Computed values

We ran r2SCAN meta-GGA on Au3In4 (#65) and found that its volume is 23.2 Å^3/atom.

When KLa2FeO6 (R-3) is calculated with PBEsol+DMFT, the highest long-lived on-site d-electron moment in the paramagnetic (PM) phase is 2.879 μB and the largest instantaneous d-shell magnetic moment is 3.142 μB.

We ran PET-MAD-S 1.6 (machine-learned potential) on Ba2SrCa (#35) and found that its min. optical phonon freq. at Γ (imag. as negative) is 24.24 cm-1.

When rhombohedral Sb2Te3 (R-3m) (+1.2% shear strain between [11-20] and [0001]) is calculated with r2SCAN+D3(BJ), the min. optical phonon freq. at Γ (imag. as negative) is 46.97 cm-1.

We ran rVV10 on Na2RuI6 (#148) and found that its volume is 34.5 Å^3/atom.

When Dy2CN2O2 (#164) (using the La2CN2O2 cell parameters) is calculated with HSE06 hybrid DFT, the D(E) averaged from about 0.2 eV below to about 0.2 eV above EF is 0.948 states/eV per atom, the spin polarization around the Fermi energy is -100 % and the largest local spin magnetic moment μ_spin is 4.915 μB.

When 1T-niobium ditelluride (at a pressure of 0.5 GPa) is calculated with optB88-vdW, the min. optical phonon freq. at Γ (imag. as negative) is 104.6 cm-1.

We ran GGA-PBEsol on Mg4NbO5 (#87) and found that its incompressibility is 163 GPa.

When VPd (#123) is calculated with PET-OMAD-S (machine-learned potential), the incompressibility is 208 GPa.

When Cs2Li2SeTe (#99) is calculated with r2SCAN meta-GGA, the calculated density is 4.167 g cm⁻³, the average nearest-neighbour interatomic distance is 3.080 Å, the lattice constant a is 4.867 Å, the unit-cell parameter c is 8.180 Å and the ⟨dNN⟩ (Li site, 4-fold coordination) is 2.808 Å.

When Cs4RbCuO2Te (#123) is calculated with HISS, the volume is 36.4 Å^3/atom.

We ran r2SCAN meta-GGA on SnCo3Ge2 (#191) and found that its lattice constant a is 5.122 Å, its unit-cell parameter c is 3.777 Å, its calculated density is 8.528 g cm⁻³ and its average nearest-neighbour interatomic distance is 2.426 Å.

When wolframite-type scandium niobate (#13) is calculated with PET-OMAD-S (machine-learned potential), the volume is 11.5 Å^3/atom.

We ran PET-MAD-S 1.6 (machine-learned potential) on Pt3Ag2Cu (#164) and found that its heat of formation is -0.09 eV per atom.

When YAgSSe (#35) (uniaxial [010] strain of +0.75%) is calculated with r2SCAN meta-GGA, the volume is 23.3 Å^3/atom.

We ran r2SCAN meta-GGA on CsRbCa2As2 (#99) and found that its harmonic mean of the directional hole effective masses is 0.984 mₑ.

We ran GGA-PBEsol on CaAuCuGe2 (#119) and found that its incompressibility is 86 GPa.

When CdHg2ZnS4 (#8) (uniaxial [100] strain of -1%) is calculated with HSE06 hybrid DFT, the largest Cd–ligand distance in the first coordination shell is 2.538 Å and the average transverse strain is 0.311 %.

When V3MoRu2 (#123) is calculated with GGA-PBEsol, the incompressibility is 265 GPa.

We ran r2SCAN meta-GGA on CuHg2ScSe4 (#82) (using the CuHg2AlSe4 cell parameters) and found that its min. optical phonon freq. at Γ (imag. as negative) is 16.71 cm-1.

We ran DFT-LDA on As2S3 (arsenic(III) sulfide) (#62) and found that its min. optical phonon freq. at Γ (imag. as negative) is 12.65 cm-1.

When AlAsO4 (I-4) (+1% biaxial strain in the (001) plane) is calculated with GGA-PBEsol, the volume is 16.7 Å^3/atom. When unstrained AlAsO4 (P3121) is measured, the volume is 13.66 Å³/atom (diffraction).

When AgRhS2 (#166) is calculated with SevenNet-l3i5 (machine-learned potential), the G_Hill is 11.22 GPa, the Hill-averaged Young's modulus is 32.14 GPa, the stiffness matrix element C11 is 93.43 GPa, the stiffness matrix element C12 is 54.47 GPa, the stiffness matrix element C13 is 68.58 GPa and the stiffness matrix element C33 is 191.1 GPa.

We ran GGA-PBEsol on Ti2Ta2Ru (#139) and found that its heat of formation is -0.26 eV per atom.